Computed values

Compound & Symmetry & Case & Theory & Result & measured \\
\hline
ZrTeS4 & C2/m & sheet, 5 layers & rVV10 & theoretical lowest direct band-gap energy E$_{dir}$ 0.927 eV & - \\
ordered Mg$_{0.25}$Cd$_{0.75}$S$_{0.25}$Te$_{0.75}$ & R3m & (11$\bar{2}$0)-oriented surface, 11.2 Å film & LDA & ionization potential 5.57 eV & - \\
HfPbO$_3$ & P2$_1$/m & (0 1 0)-oriented surface, 10.3 Å film & LDA & ionization potential 5.48 eV & - \\
α-GaBr$_2$ & - & (0 0 1)-oriented surface, 10.0 Å film & PBEsol & ionization potential 6.50 eV & - \\
MoV$_2$Si & P4$_2$/mmc & - & PET-OMat-S (machine-learned potential) & G$_H$ 112.0 GPa; isotropic Young's modulus in the Voigt–Reuss–Hill (VRH) scheme 283.4 GPa; elastic stiffness c11 364.6 GPa; elastic stiffness c12 121.7 GPa; elastic stiffness c13 117.3 GPa; elastic stiffness c33 369.4 GPa & - \\
IrRuCaSi$_2$ & I$\bar{4}$m2 & neutral antisite Si on the Ru sublattice, 25-atom cell & HSE06 & density of states within about 0.4 eV of the Fermi energy 0.304 states/eV per atom & - \\
HfTaPtS6 & Cm & - & BEEF-vdW & density of states within about 0.4 eV of the Fermi energy 0.418 states/eV per atom & - \\
LiNbO3-type TiMgO$_3$ & - & - & rigid-ion Morse (force field) & elastic stiffness c44 97.96 GPa; isotropic Poisson ratio (VRH) 0.274; isotropic aggregate V$_P$ 9.266 km/s; speed of sound (shear waves, polycrystal) 5.170 km/s; elastic-constant Debye temperature T$_D$ 788.1 K & TiMgO3 (R-3): Debye temperature 687 K (from elastic constants, from the density and sound velocities measured by Liebermann); TiMgO3 (ilmenite structure, R-3): longitudinal speed of sound 8.38 km/s (polycrystal), transverse speed of sound 4.49 km/s (polycrystal) \\